First-principles data

compound  space group  case  experiment  functional  remark  result
Ni₄Au₅Sn₃ intermetallic  P3m1, trigonal  -  -  PW91  doubtful: it includes the strain energy of another functional's geometry  E_f 0.04 eV atom⁻¹
Nb₃W₃C₂N₄  Cm, monoclinic  -  -  r2SCAN+rVV10  doubtful: it includes the strain energy of another functional's geometry  E_f -0.72 eV atom⁻¹
hafnium sulfide HfS₂  -  two-dimensional crystal, +0.75% equibiaxial in-plane strain  -  GGA-PBEsol  -  direction-averaged hole mass mh (harmonic mean) 0.242 m_0; ΔE vs. the undeformed cell 0.830 meV/atom; average in-plane stress σ2D (+ tensile, − compressive) 0.723 N/m
NbMoCo6  P-6m2  -  -  r²SCAN  doubtful  magnetization M 0.42 μB/atom
magnesium cadmium oxide Mg₅CdO₆  C2/m, monoclinic  -  -  SevenNet-0 (machine-learned potential)  -  E_f -2.40 eV atom⁻¹
Pb₂SeSO₆  Pm, monoclinic  (010) biaxial strain, ε = +1%  -  HSE06@PBE  -  theoretical energy gap 4.12 eV
LiAsF₆  R3̄, rhombohedral  ε = -3% along [112̄0], all other strain components zero  -  r²SCAN  -  theoretical energy gap 5.92 eV
Pb₆SeTe₅  C2/m, monoclinic  -  -  GGA-PBE  doubtful  direction-averaged hole mass mh (harmonic mean) 0.127 m_0
Li4Cl3Br  C2/m  +3% biaxial strain in the (001) plane  -  MACE-MPA-0 (machine-learned potential)  -  ΔE vs. the undeformed cell 5.481 meV/atom; mean biaxial stress (tension positive) 1.442 GPa
RhCo₂Al₃ intermetallic  P3̄m1, trigonal  -  -  GGA-PBE  -  theoretical energy gap 0.00 eV
Pb2TiNbO6  P4/mmm  -2.25% biaxial strain in the (001) plane, other dimensions held  -  GGA-PBE  -  ⟨dNN⟩ 2.125 angstrom; distance from titanium to the closest atom in its first coordination shell 1.970 angstrom; maximum first-shell Ti–neighbour separation r_max 1.999 angstrom
CdCu₂ intermetallic  I4/mmm, tetragonal  -  -  r2SCAN+rVV10  -  theoretical energy gap 0.00 eV
In3AlSb4  P3m1  -  -  PBE+D3  -  theoretical energy gap 0.00 eV
TiCuAl₂ intermetallic  R3m, rhombohedral  -  -  EAM (force field)  -  elastic tensor component C44 27.41 GPa; ν (Hill average) 0.333; longitudinal wave velocity of the polycrystalline aggregate 5.372 km s⁻¹; transverse wave speed cT in a polycrystalline solid 2.685 km s⁻¹; Debye characteristic temperature from elastic data 356.5 K
hafnium titanium vanadium nitride HfTiVN₃  P3m1, trigonal  +1.6% equibiaxial strain in (101̄0), other strain components zero  -  WC  -  N(E) within ~0.2 eV of EF 0.516 states/eV per atom
CrAlO2Cl2  Pmm2  +3% uniaxial strain along [010], other dimensions held  -  GGA-PBE  -  magnetization M 0.50 μB/atom
In6Sn  C2/m  -  -  SCAN  doubtful: the k-mesh, or the interpolation on it, may be too coarse  N(E) within ~0.2 eV of EF 0.419 states/eV per atom
strontium boride SrB₆  Pm3̄m, cubic  uniaxial strain ∥ [110]: -2.4%  unstrained SrB6 (cubic hexaboride (CaB6 type), Pm-3m): band gap 1.0 eV (20 K, ARPES)  AM05  -  theoretical energy gap 0.00 eV
Fe₃CoPt₃Ni₅ intermetallic  Pmmm, orthorhombic  -  -  GGA-PBEsol  -  a-axis length 3.635 angstrom; b-axis lattice constant 3.654 angstrom; c 10.79 angstrom; volumetric mass density 12.80 g/cm³; ⟨dNN⟩ 2.512 angstrom; distance from platinum to the closest atom in its first coordination shell 2.560 angstrom
GeIn3SbSe7  P3m1  -2.25% biaxial strain in the (0001) plane  -  LDA (VWN)  -  theoretical energy gap 0.00 eV
tin carbide SnC  P6₃mc, hexagonal  -  -  HSE06  -  theoretical energy gap 1.76 eV
Cd₂FeClBr₅  P3m1, trigonal  (0001) biaxial strain, ε = -2.25%  -  HSE06  -  maximum spin magnetic moment on a single atom 3.681 μB
CoBi2GeO6  R3  -  -  LDA  -  N(E) within ~0.2 eV of EF 0.622 states/eV per atom; spin polarization near the Fermi level -99.76 %; maximum spin magnetic moment on a single atom 2.476 μB
magnesium tin oxide Mg₆SnO₇  R3̄m, rhombohedral  -  -  MACE-MPA-0 (machine-learned potential)  -  elastic tensor component C44 28.93 GPa; ν (Hill average) 0.313; longitudinal wave velocity of the polycrystalline aggregate 7.218 km s⁻¹; transverse wave speed cT in a polycrystalline solid 3.769 km s⁻¹; Debye characteristic temperature from elastic data 572.4 K
rutile SnO₂  -  (001) biaxial strain, ε = -0.8%  unstrained SnO2 (P42/mnm): band gap 3.6 eV (300 K, optical)  LDA  -  theoretical min. direct gap 0.932 eV
CrO3  Ama2  +0.8% biaxial strain in the (010) plane  -  PBE+D3(BJ)  doubtful  direction-averaged hole mass mh (harmonic mean) 2.554 m_0
C15 CaAl2  Fd-3m  at 2 GPa  CaAl2 (Fd-3m) at ambient pressure: volume 21.49 Å³/atom (diffraction)  vdW-DF-cx  -  cell volume per atom 20.4 A^3/atom
bismuth antimonide Bi₇Sb  R3m, rhombohedral  uniaxial strain ∥ [0001]: -1%  -  r²SCAN  -  cell volume per atom 35.9 A^3/atom
Al₂SbP  P6̄m2, hexagonal  -  -  LDA  doubtful  N(E) within ~0.2 eV of EF 0.387 states/eV per atom
scandium niobium sulfide ScNbS₄  P2/m, monoclinic  (100) biaxial strain, ε = +0.75%  -  rev-vdW-DF2  -  cell volume per atom 20.8 A^3/atom
gamma′-Fe₄C  -  uniaxial strain ∥ [111]: +1.5%  -  GGA-PBE  -  N(E) within ~0.2 eV of EF 1.052 states/eV per atom; spin polarization near the Fermi level -69.02 %; maximum spin magnetic moment on a single atom 3.029 μB; ΔE vs. the undeformed cell 0.531 meV/atom; uniaxial stress σ (positive in tension) 1.381 GPa
yttrium nickel silicide YNiSi  Pnma, orthorhombic  -  -  GGA-PBE  -  magnetization M 0.00 μB/atom